With r2SCAN+rVV10, we obtain for In4Se3 (space group Pnnm, No. 58) a longitudinal speed of sound of 3.13 km/s, a transverse speed of sound of 1.75 km/s and a Debye temperature of 190 K. In experiments on In4Se3 (Pnnm), the longitudinal speed of sound is 3.15 km/s (polycrystal, ultrasonic measurement), the transverse speed of sound is 1.81 km/s (polycrystal, ultrasonic measurement) and the Debye temperature is 198 K (from elastic constants, ultrasonic pulse-echo).
With vdW-DF-cx, we obtain for ulexite (NaCaB5O6(OH)6·5H2O) a volume of 8.4 Å³ per atom. Measurements on NaCaB5O6(OH)6·5H2O (P-1) find a volume of 8.61 Å³/atom (diffraction).
With revTPSS, we obtain for beta-NaBH4 (space group P4_2/nmc, No. 137) a formation energy of -0.34 eV per atom. In experiments on NaBH4 (Fm-3m), the formation enthalpy is -191 kJ/mol.
Calculations on hexagonal perovskite Ba5Nb4O15 (on the r2SCAN+rVV10 structure) with r²SCAN (remark: of the electrons alone, at long wavelengths) yield a refractive index of 2.16 and a birefringence of 0.129.
With r2SCANh, we obtain for cubic GeTe (space group Fm-3m, No. 225) a formation energy of 0.02 eV per atom. Experimentally, GeTe (R3m) has a formation enthalpy of -7.8 kcal/mol (298 K).
With SCAN, we obtain for zinc-blende BSb a lattice constant a of 5.248 Å.
Calculations on Cs2AgF4 (space group Cmce, No. 64) with optB88-vdW yield a formation energy of -2.30 eV per atom.
Calculations on CsLaP4O12 (space group P21) with revPBE yield a volume of 17.5 Å³ per atom. As measured, it has a volume of 16.23 Å³/atom (293 K, diffraction).
Calculations on wurtzite MgTe (space group P6_3mc, No. 186) with OFR2 yield a volume of 32.9 Å³ per atom. In experiments on it, the volume is 32.42 Å³/atom (diffraction).
With HSE06+D3, we obtain for γ-CuBr (space group F-43m, No. 216) a calculated least direct gap of 2.22 eV. In the lab, it shows a band gap of 2.98 eV (zincblende).
Calculations on rock-salt TiN (space group Fm-3m) with SCAN yield a TO phonon at Γ of 531 cm⁻¹.
Calculations on VCo3 (space group P6_3/mmc, No. 194) with BLYP yield a spin moment of V of 0.00 μB and a spin moment of Co of 0.00 μB.
With vdW-DF2, we obtain for Tl2Te (space group C2/c, No. 15) (remark: it relaxed far from the starting structure) a formation energy of -0.36 eV per atom. As measured, it has a formation enthalpy of -92 kJ/mol (298 K).
Calculations on Bi4Ge3O12 (space group I-43d) with LAK yield a lattice constant a of 10.678 Å. As measured, it has a = 10.52 Å.
Calculations on rhombohedral InSe with GGA-PBE yield a volume of 33.6 Å³ per atom.
Calculations on thenardite-type Cd2SiO4 with BLYP yield a lattice constant a of 6.193 Å, a lattice constant b of 10.187 Å and a lattice constant c of 11.987 Å. As measured, it has a = 6.011 Å (single crystal, single-crystal X-ray diffraction, on the paper's own axes).
Calculations on yttrium iron garnet (Y3Fe5O12) with LDA yield an elastic constant C33 of 270 GPa, an elastic constant C44 of 70.9 GPa and an elastic constant C66 of 70.9 GPa. As measured, Y3Fe5O12 (Ia-3d) has a C44 of 75.1 GPa (single crystal, 293 K, resonance of rods).
Calculations on Hf2Au (space group I4/mmm) with revPBE+D3 yield a lattice constant a of 3.202 Å and a lattice constant c of 11.616 Å. Experimentally, Hf2Au (I4/mmm) has a = 3.231, c = 11.606 Å (X-ray powder diffraction).
Calculations on SbO2 (space group Pna2_1, No. 33) with HSEsol yield a volume of 12.7 Å³ per atom. Measurements on SbO2 (Pna21) find a volume of 12.90 Å³/atom (diffraction).
With BLYP, we obtain for rock-salt KBr a bulk modulus of 12 GPa. Measurements on KBr (Fm-3m) find a bulk modulus of 14.8 GPa.
With revPBE+D3, we obtain for NdScO3 (space group Pnma, No. 62) a lattice constant a of 5.799 Å, a lattice constant b of 8.018 Å and a lattice constant c of 5.573 Å. As measured, it has a = 5.776, b = 8.003, c = 5.576 Å (orthorhombic perovskite, Pnma setting, powder X-ray diffraction, on the paper's own axes).
Calculations on siderite (FeCO3) (space group R-3c, No. 167) with PBE+U (remark: in its own antiferromagnetic order) yield a net magnetic moment of 0.00 μB per atom.
Calculations on alpha-Mg with GGA-PBEsol yield a bulk modulus of 38 GPa. As measured, Mg (P63/mmc) has a bulk modulus of 35.4 GPa (300 K).
Calculations on Na2Ti2As2O (space group I4/mmm, No. 139) with HSE06 yield a formation energy of -1.37 eV per atom.